First-principles data

When Cd2Zn3S4Se [R3m] is calculated with PBEsol, the a-axis lattice constant is 3.947 Å, the c is 48.86 Å, the ρ is 4.748 g/cm^3, the average nearest-neighbor distance is 2.390 Å and the shortest interatomic distance is 2.311 Å.
We ran PBEsol on Al-site Ge (Ge_Al) (site 1 of 3) in InAlN2 [P3m1] (1 in 9) and found that its a-axis lattice constant is 3.315 Å, its c is 16.44 Å, its average bond length at the dopant site (4 nearest neighbors) is 1.944 Å and its change in average atomic volume is 0.994 %.
When SrBaNb2O6 [Fm-3m] is calculated with PBE, the a-axis lattice constant is 8.182 Å.
When HfZrN2 [Pmma] is calculated with r2SCAN, the a-axis lattice constant is 5.452 Å, the lattice parameter b is 3.160 Å and the c is 5.474 Å.
We ran PBEsol on Si-site Al (Al_Si) in orthorhombic tridymite (silicon dioxide) [C222_1] (1 in 12) and found that its a-axis lattice constant is 5.074 Å, its lattice parameter b is 8.888 Å, its c is 8.492 Å, its average bond length at the dopant site (4 nearest neighbors) is 1.737 Å and its change in average atomic volume is 4.364 %.
We ran PBE on Ti3NbN4 [I4/mmm] and found that its a-axis lattice constant is 4.298 Å, its c is 8.587 Å, its ρ is 6.124 g/cm^3, its average nearest-neighbor distance is 2.130 Å and its shortest interatomic distance is 2.101 Å.
When Zn substituting for Ga (site 1 of 3) in InGa3Te4 [P3m1] (1 in 12) is calculated with PBE+D3(BJ), the a-axis lattice constant is 4.145 Å, the c is 16.45 Å, the average bond length at the dopant site (4 nearest neighbors) is 2.627 Å and the change in average atomic volume is -1.227 %.
We ran PBEsol on Zr-site Ge (Ge_Zr) in K2ZrWO6 [P4/mmm] (1 in 4) and found that its a-axis lattice constant is 3.973 Å, its c is 8.118 Å, its average bond length at the dopant site (6 nearest neighbors) is 1.970 Å and its change in average atomic volume is -3.005 %.
We ran PBE on S-site As (As_S) in zinc sulphide [P3m1] (1 in 18) and found that its a-axis lattice constant is 3.848 Å, its c is 6.356 Å, its average bond length at the dopant site (4 nearest neighbors) is 2.422 Å and its change in average atomic volume is 0.876 %.
When Ni2AuInBi [P3m1] is calculated with PBEsol, the a-axis lattice constant is 4.361 Å and the c is 5.389 Å.
When S substituting for Cl (site 3 of 3) in Cs5RbCl6 [P-3m1] (1 in 18) is calculated with PBEsol, the a-axis lattice constant is 4.829 Å, the c is 23.82 Å, the average bond length at the dopant site (6 nearest neighbors) is 3.484 Å and the change in average atomic volume is 0.272 %.
We ran rev-vdW-DF2 on nickel(II) oxide [I4/mmm] (remark: not the ground state) and found that its a-axis lattice constant is 2.941 Å and its c is 4.156 Å.
When aluminium tantalate [I4_1md] is calculated with r2SCAN, the a-axis lattice constant is 6.470 Å and the c is 5.920 Å.
We ran PBE on a freestanding sheet of Zr2TiSe6 and found that its a-axis lattice constant is 6.451 Å and its separation of the outermost nuclei along the surface normal is 3.131 Å.
When Ge-site In (In_Ge) in Sn2GeSi [R3m] (14.3% In) is calculated with LDA, the a-axis lattice constant is 4.208 Å, the c is 21.31 Å, the average bond length at the dopant site (4 nearest neighbors) is 2.660 Å and the change in average atomic volume is 0.692 %.
When Mg2CdZnS2O2 [Pm] is calculated with r2SCAN, the a-axis lattice constant is 5.880 Å, the lattice parameter b is 3.707 Å, the c is 6.268 Å and the lattice parameter β (conventional cell) is 91.84 deg.
We ran r2SCAN on As substituting for Si (site 1 of 4) in TiTaSi4 [C2] (1 in 20) and found that its a-axis lattice constant is 3.541 Å, its lattice parameter b is 13.88 Å, its c is 3.565 Å, its average bond length at the dopant site (8 nearest neighbors) is 2.665 Å and its change in average atomic volume is 1.002 %.
We ran PBE on N-site C (C_N) (next to 3 Al and 1 Ga) in Ga7AlN2P6 [Cm] (1 in 6) and found that its a-axis lattice constant is 6.433 Å, its lattice parameter b is 3.715 Å, its c is 24.72 Å, its average bond length at the dopant site (4 nearest neighbors) is 2.118 Å and its change in average atomic volume is 0.001 %.
When Si3C [R3m] is calculated with PBE, the a-axis lattice constant is 3.405 Å, the c is 17.70 Å, the ρ is 2.697 g/cm^3, the average nearest-neighbor distance is 2.031 Å and the shortest interatomic distance is 1.919 Å.
When Si2CGe [Cm] is calculated with PBEsol, the a-axis lattice constant is 17.90 Å, the lattice parameter b is 3.393 Å and the c is 6.214 Å.
We ran r2SCAN on Hf2N2O [C2/c] and found that its a-axis lattice constant is 9.514 Å, its lattice parameter b is 5.384 Å, its c is 5.715 Å, its ρ is 10.77 g/cm^3, its average nearest-neighbor distance is 2.077 Å and its lattice parameter β (conventional cell) is 122.3 deg.
We ran PBEsol on MgCo4O8 [R3m] and found that its a-axis lattice constant is 5.608 Å and its c is 14.27 Å.
When Se-site Cl (Cl_Se) in AgSbSeTe [P3m1] (under -2% of biaxial strain in the (0001) plane, 1 in 9) is calculated with PBE, the a-axis lattice constant is 4.151 Å, the c is 7.211 Å, the average bond length at the dopant site (6 nearest neighbors) is 3.132 Å and the change in average atomic volume is 1.668 %.
We ran PBE on PbSnTe2 [R-3m] and found that its a-axis lattice constant is 4.587 Å and its c is 22.50 Å.
When W-site vanadium (site 1 of 2) in MoW2N3 [P31c] (1 in 12) is calculated with r2SCAN, the a-axis lattice constant is 4.953 Å, the c is 5.716 Å, the average bond length at the dopant site (6 nearest neighbors) is 2.171 Å and the change in average atomic volume is -0.849 %.
We ran PBEsol on Al5P3As2 [Cm] and found that its a-axis lattice constant is 6.803 Å, its lattice parameter b is 3.928 Å and its c is 16.20 Å.
When O-site P (P_O) (next to 1 Cd and 3 Zn) in MgCdZn3O5 [R3m] (20% P) is calculated with PBE, the a-axis lattice constant is 3.376 Å, the c is 43.90 Å, the average bond length at the dopant site (4 nearest neighbors) is 2.392 Å and the change in average atomic volume is 9.547 %.
When tin antimonide [Pmna] is calculated with PBEsol, the a-axis lattice constant is 6.002 Å, the lattice parameter b is 11.76 Å, the c is 3.131 Å, the ρ is 7.230 g/cm^3, the average nearest-neighbor distance is 3.060 Å and the shortest interatomic distance is 3.040 Å. When SnSb (B1, Fm-3m) is measured, the density is 6.94 g/cm³.
When Al2PAs [P3m1] is calculated with PBE, the a-axis lattice constant is 3.967 Å and the c is 6.519 Å.
We ran PBE on MgCu2O3 [Pmmn] and found that its a-axis lattice constant is 4.066 Å, its lattice parameter b is 9.509 Å, its c is 3.244 Å, its ρ is 5.279 g/cm^3, its average nearest-neighbor distance is 1.948 Å and its shortest interatomic distance is 1.913 Å. When MgCu2O3 (Pmmn) is measured, a = 4, b = 9.35, c = 3.19 Å (diffraction, on the paper's own axes).
When AlN [F-43m] is calculated with PBE, the a-axis lattice constant is 4.403 Å. Experiment gives it a = 4.38 Å (zincblende, metastable polytype).
When S substituting for Sb (site 1 of 2) in In3AsSb2 [Imm2] (under -0.75% of biaxial strain in the (100) plane ({110} on the underlying cubic axes), 10% S) is calculated with PBEsol, the a-axis lattice constant is 4.486 Å, the lattice parameter b is 4.518 Å, the c is 18.93 Å, the average bond length at the dopant site (4 nearest neighbors) is 2.666 Å and the change in average atomic volume is -0.620 %.